According to GGA-PBEsol, TiWGe in P-62m has an elastic constant C33 of 260.3 GPa, an elastic constant C44 of 84.55 GPa, a Poisson's ratio (Hill average) of 0.340, a longitudinal speed of sound in a polycrystal of 5.178 km/s, a transverse speed of sound in a polycrystal of 2.548 km/s and an elastic Debye temperature of 342.1 K. At the revPBE+D3 level, chalcopyrite MgSiN₂ in I4̄2d shows an elastic constant C33 of 195.0 GPa, an elastic constant C44 of 168.4 GPa, a Poisson's ratio (Hill average) of 0.261, a longitudinal speed of sound in a polycrystal of 9.953 km/s, a transverse speed of sound in a polycrystal of 5.661 km/s and an elastic Debye temperature of 849.7 K. When MgSiN2 (Pna21) is measured, the Poisson's ratio is 0.237 (ceramic), the longitudinal speed of sound is 10.33 km/s (polycrystal), the transverse speed of sound is 5.99 km/s (polycrystal) and the Debye temperature is 900 K (polycrystal, from elastic constants).